r²SCAN run on ZrFe₆Ge₄ (R3̄m) finished: largest atomic moment = 2.72 μB, magnetisation = 0.00 T, size of the spin polarisation at Fermi level = 0.00 %, lead of parallel spins over the best other order = -14 meV per magnetic atom
r²SCAN run on CrAl₃ (I4/mmm) finished: energy of formation = -0.20 eV per atom [measured: CrAl3 (phase not stated): formation enthalpy -12 kcal/mol (298 K)]
r²SCAN+rVV10 run on NaGaTe₂ (I4/mcm) finished: bulk modulus = 27 GPa
DD-r²SCANH with spin-orbit coupling run on PdSe6I2 (P-1) finished: computed band gap = 1.10 eV
r²SCAN run on Ca₂(O₂)Cl₂ (C2/m) finished: bulk modulus = 21 GPa
HSE run on RaMo₂TeO₉ (P2₁) finished: computed band gap = 4.11 eV
r²SCAN run on half-Heusler lithium zinc antimonide finished: volume = 21.3 Å³ per atom
r²SCAN run on Li3TmNi8 (R3m) (remark: 4f moments left out) finished: net moment = 0.00 μB per atom
r²SCAN run on MnCo₄Sn₆ (Cm) finished: density = 8.31 g/cm³, energy above competing phases = 124 meV/atom, cohesive energy = 3.71 eV/atom, states at Fermi level = 0.43 per eV per atom
r²SCAN run on TlCrO₃ (Pnma) finished: shear modulus = 90 GPa, Young's modulus = 234 GPa
r²SCAN+U run on Fe11O12 (P-1) finished: computed band gap = 1.35 eV
r²SCAN run on Ca₃Pd₃Ga₈ (Immm) finished: energy of formation = -0.66 eV per atom
r²SCAN run on SrMn4O8 (C2/m) finished: volume = 13.7 Å³ per atom
the RPA on formation and cohesion (on r²SCAN's orbitals) run on P2-type sodium cobalt oxide finished: cohesive energy by the RPA = 4.07 eV per atom
r²SCAN run on TeBr2 (P1) finished: electronic permittivity by r2SCAN = 7.45
r²SCAN run on Zr₅Al₃N (101̄2) (P6₃/mcm) finished: work function = 4.01 eV
HSE06+D3 run on CrO(PO₄) (Pnma) finished: energy of formation = -1.95 eV per atom
r²SCAN+U run on CsCrF₄ (P6̄2m) finished: density = 4.19 g/cm³, energy above competing phases = -23 meV/atom
SCAN run on A-type lanthanum oxide finished: volume = 16.3 Å³ per atom [measured: La2O3 (Ia-3): volume 18.62 Å³/atom (diffraction)]
vdW-DF-cx run on Hf5Te4 (I4/m) finished: net moment = 0.00 μB per atom
r²SCAN+rVV10 run on Tl8S3I2 (C2/m), (310) surface finished: surface energy = 0.27 J/m²
r²SCAN run on MnRh₄Ge₂ (011̄5) (R3̄m) finished: surface energy = 1.74 J/m²
r²SCAN run on Mn2CoB2 (P4/mbm) finished: shear modulus = 160 GPa, Young's modulus = 387 GPa
the RPA on formation and cohesion (on r²SCAN's orbitals) run on RbNi₂In₉ (P6/mmm) (remark: from fcc In) finished: formation energy by the RPA = -0.16 eV per atom
r²SCAN run on Ga₂SnTe (I4̄2d) finished: density = 5.35 g/cm³, energy above competing phases = 36 meV/atom, cohesive energy = 2.99 eV/atom
r²SCAN+rVV10 run on Bi₂MgTe₄ (R3̄m) finished: net moment = 0.00 μB per atom
r²SCAN run on La₅AgS₈ (211) (I4̄) finished: surface energy = 0.63 J/m²
r²SCAN run on MgCu2-type PrOs₂ finished: energy of formation = -0.04 eV per atom
r²SCAN+rVV10 run on TaAsTe (Immm) finished: shear modulus = 62 GPa, Young's modulus = 156 GPa
r²SCAN run on Ruddlesden-Popper Ba₂ZrS₄ finished: energy of formation = -2.23 eV per atom
r²SCAN+rVV10 run on sodium indate (NaInO₂) (R3̄m) finished: density = 5.77 g/cm³, energy above competing phases = -182 meV/atom, cohesive energy = 4.30 eV/atom
optB86b-vdW run on NbTe3 (Cmcm) finished: volume = 26.4 Å³ per atom